{"formula": "tetragonal Ir2CuZn", "sg": "P4mm", "case": "-1.5% uniaxial strain along [100]", "xc": "LDA", "calculated energy band gap [eV]": 0.0}
{"formula": "Pb4CdSTe4", "sg": "R-3m", "case": "+0.8% biaxial strain in the (0001) plane", "xc": "PBEsol", "calculated energy band gap [eV]": 0.5}
{"formula": "tetragonal Rb2RuClBr5", "sg": "I4mm", "xc": "mBEEF", "remark": "doubtful: the cell isn't fully relaxed", "ΔEf [eV per atom]": -1.3}
{"formula": "trigonal NiCuSn2", "sg": "P-3m1", "xc": "PBEsol", "calculated energy band gap [eV]": 0.0}
{"formula": "orthorhombic Mg2La3Sn", "sg": "Cmmm", "xc": "PBEsol", "bulk modulus K [GPa]": 42}
{"formula": "cubic Sr2SiGeO6", "sg": "Fm-3m", "xc": "PBEsol", "static εr": 21}
{"formula": "tetragonal SrNbNO2", "sg": "P4mm", "case": "on the lattice of BaNbNO2", "xc": "PBEsol", "calculated lowest direct bandgap [eV]": 1.246, "measured": "unstrained SrNbNO2 (alloy, I4/mcm): band gap 1.9 eV (optical absorption edge)"}
{"formula": "In2GaN3", "sg": "P-3m1", "case": "-1% biaxial strain in the (0001) plane", "xc": "PET-OMat-S+D3(BJ) (machine-learned potential)", "strain energy [meV per atom]": 3.136, "avg. in-plane stress (+ = tension) [GPa]": -4.336}
{"formula": "B2Al5As4Sb3", "sg": "R3m", "xc": "MACE-MPA-0 (machine-learned potential)", "bulk modulus K [GPa]": 74}
{"formula": "cubic LiCaZrAu", "sg": "F-43m", "xc": "PBEsol", "ΔEf [eV per atom]": -0.1}
{"formula": "trigonal GeSi5C5Sn", "sg": "P3m1", "case": "at 10 GPa", "xc": "PBEsol", "near-Fermi-level density of states (DOS, window half-width ≈ 0.4 eV) [states/eV per atom]": 0.127}
{"formula": "Ti2Hf5C7", "sg": "R3m", "xc": "PET-OMat-S+D3(BJ) (machine-learned potential)", "V/N [Å3/atom]": 15}
{"formula": "Fr2Na3Cl5", "sg": "C2/m", "xc": "OFR2", "ΔEf [eV per atom]": -1.9}
{"formula": "Cu3Au-type MnNi3", "case": "-0.8% biaxial strain in the (001) plane", "xc": "optB88-vdW", "V/N [Å3/atom]": 11, "measured": "unstrained MnNi3 (Pm-3m): volume 11.60 Å³/atom (diffraction)"}
{"formula": "BaCu4Sb2", "sg": "Cmmm", "xc": "PBEsol", "frequency of the lowest Γ-point optical mode (negative values denote imaginary frequencies) [cm⁻¹]": -52.02}
{"formula": "cubic Na2LiGaF6", "sg": "Fm-3m", "xc": "LDA", "remark": "doubtful: it includes the strain energy of another functional's geometry", "ΔEf [eV per atom]": -3.0}
{"formula": "rhombohedral InGa4P3Sb2", "sg": "R3m", "xc": "r2SCAN50", "calculated lowest direct bandgap [eV]": 2.376}
{"formula": "ZrMoSi", "sg": "P-62m", "xc": "MACE-MPA-0 (machine-learned potential)", "bulk modulus K [GPa]": 198}
{"formula": "orthorhombic TaMoCuPt", "sg": "Pmmm", "xc": "PBEsol", "ΔEf [eV per atom]": -0.2}
{"formula": "tetragonal Sr2Mg2SiGe", "sg": "P4mm", "xc": "PET-OMAD-S (machine-learned potential)", "modulus of rigidity (Hill average) [GPa]": 32.07, "Young's modulus (Voigt–Reuss–Hill average) [GPa]": 76.40, "C11 [GPa]": 91.27, "C12 [GPa]": 10.78, "C13 [GPa]": 23.96, "C33 [GPa]": 71.35}
{"formula": "rhombohedral Ba2CuZn", "sg": "R3m", "xc": "vdW-DF", "remark": "without LO-TO splitting", "highest optical phonon frequency at Γ [cm⁻¹]": 147}
{"formula": "tetragonal ScZr3Al2", "sg": "P-4m2", "xc": "MACE-MPA-0 (machine-learned potential)", "bulk modulus K [GPa]": 86}
{"formula": "orthorhombic MgLuAlO4", "sg": "Imma", "xc": "HSE06+BSE", "n at 589 nm including e–h interaction": 1.904}
{"formula": "Al2AgCu5", "sg": "P4/mmm", "xc": "LDA", "calculated energy band gap [eV]": 0.0}